| formula | symmetry | system | method | remark | result | experiment |
|---|---|---|---|---|---|---|
| CoRh | #187 | - | GGA-PBE | - | mean Fermi velocity 3.521 10⁵ m/s; spin polarisation near the Fermi level -19.59 %; largest spin moment on one atom 1.916 μB | - |
| GeSb₂Te₄ | - | sheet | HSEsol | doubtful | ionization energy 5.48 eV | - |
| La₂CoSnO₆ | #225 | - | CHGNet 0.3.0 (machine-learned potential) | without LO-TO splitting | highest zone-center phonon 842 cm⁻¹ | - |
| BaBiO₂Cl | #63 | biaxially strained by +1% in the (001) plane | DFT-LDA | - | electron effective mass 0.85 electron masses | - |
| RbCuMnS₂ | #119 | biaxially strained by -4.5% in the (001) plane | mBJ | - | largest spin moment on one atom 4.240 μB | - |
| ordered Zr₀.₅Hf₀.₅Si | #6 | in the ZrTiSi₂ lattice | GGA-PBEsol | - | density of states within about 0.4 eV of the Fermi level 0.264 states/eV per atom | - |
| Ga2Al3P3As2 | Cm | -1.5% biaxial strain in the (100) plane | GGA-PBE | - | volume 21.5 Å³ per atom | - |
| Ti₂HfO₅ | #8 | biaxially strained by -1.2% in the (001) plane | MACE-MPA-0 (machine-learned potential) | - | energy relative to the unstrained cell 1.319 meV/atom; mean in-plane stress, positive in tension -1.374 GPa | - |
| Ba2ZrTiO6 | P4/mmm | -1.6% biaxial strain in the (100) plane | GGA-PBE | - | calculated smallest direct gap 2.373 eV | - |
| HgZn₂SeTe₂ | #156 | external pressure of 4 GPa | GGA-PBEsol | - | change in volume -6.720 % | - |
| TaVO₅ | #107 | external pressure of 2 GPa | PET-MAD-S 1.6+D3(BJ) (machine-learned potential) | - | volume 16.6 Å³ per atom | TaVO5 (Pnma) at ambient pressure: volume = 16.19 Å³/atom (diffraction) |
| Ta₂Mo₂O₁₁ | #166 | external pressure of 4 GPa | DFT-LDA | - | calculated smallest direct gap 2.636 eV | - |
| LiMoP₂O₈ | #14 | -1.5% axial strain in the [100] direction | GGA-PBE | - | magnetic moment 0.08 μB per atom | - |
| InBN₂ | #156 | in the GaBN₂ lattice | SCAN | - | hole mass (harmonic mean over directions) 0.648 m_e | - |
| 6R-TaSe2 | R3m | started as R3m (form 2) | PBE+D3(BJ) | - | density of states within about 0.2 eV of the Fermi level 0.598 states/eV per atom; Drude plasma energy (mean over directions) 3.394 eV; Drude plasma energy (in the basal plane) 3.987 eV; Drude plasma energy (along c) 1.663 eV; resistivity times mean free path, ρλ (mean over directions) 17.22 10⁻¹⁶ Ω m²; resistivity times mean free path, ρλ (in the basal plane) 12.74 10⁻¹⁶ Ω m² | TaSe2 (P63/mmc): plasma energy = 0.746 eV (single crystal, along c, polarised reflectivity), plasma energy = 0.746 eV (along c, from the spectral weight below 2,000 cm⁻¹, by infrared reflectivity, on a single crystal) |
| alpha-PbF₂ | - | biaxially strained by -0.5% in the (010) plane | GGA-PBE | - | electron effective mass 0.83 electron masses | - |
| zinc-blende AlP | F-43m | +3% uniaxial strain along [001] | GGA-PBE | - | static dielectric constant 10.5 | unstrained AlP (F-43m): static permittivity = 9.8 (300 K) |
| SrCaSn2O6 | P4/mmm | - | GGA-PBE | - | volume 13.7 Å³ per atom | - |
| Ge₁₁Si | #156 | - | DFT-LDA | - | hole mass (harmonic mean over directions) 0.063 m_e | - |
| Zn4InFeO7 | P63/mmc | - | PBE+U | - | largest spin moment on one atom 4.320 μB | - |
| Na₂SeO | #157 | - | HSE06@PBE | - | calculated band gap 1.78 eV | - |
| CdZnSe2 | P-4m2 | - | GGA-PBE | doubtful | static dielectric constant 11.9 | - |
| ordered W₀.₇₅Mo₀.₂₅Se₂ | #187 | +1% axial strain in the [112̄0] direction | rev-vdW-DF2 | - | calculated band gap 0.86 eV | - |
| Li₃SrAlTe₄ | #215 | - | PBE0 | - | calculated smallest direct gap 2.922 eV | - |
| cubic Ag₂O | - | - | PET-OMat-S (machine-learned potential) | - | volume 18.6 Å³ per atom | volume = 17.50 Å³/atom (diffraction) |
| GaAl7N8 | Pm | - | DFT-LDA | - | calculated smallest direct gap 3.915 eV | - |
| ordered CoGe₀.₄Si₀.₆ | #12 | - | MACE-MPA-0 (machine-learned potential) | - | formation energy -0.27 eV per atom | - |
| WPt | Pmma | -3% biaxial strain in the (100) plane | SCAN | - | density of states within about 0.2 eV of the Fermi level 0.497 states/eV per atom; mean Fermi velocity 4.922 10⁵ m/s | - |
| Si₃C | #160 | -1% axial strain in the [0001] direction | LDA (VWN) | - | density of states within about 0.2 eV of the Fermi level 0.218 states/eV per atom; mean Fermi velocity 7.857 10⁵ m/s | - |
| 2H delafossite CuGaO₂ | - | biaxially strained by +1.5% in the (0001) plane | GGA-PBE | - | electron effective mass 0.45 electron masses | - |
| Nb₂W₃ | #69 | biaxially strained by +1.5% in the (001) plane | GGA-PBEsol | - | volume 16.5 Å³ per atom | - |
| TiSnSi2O8 | Immm | - | GGA-PBEsol | doubtful | electron effective mass 1.92 electron masses | - |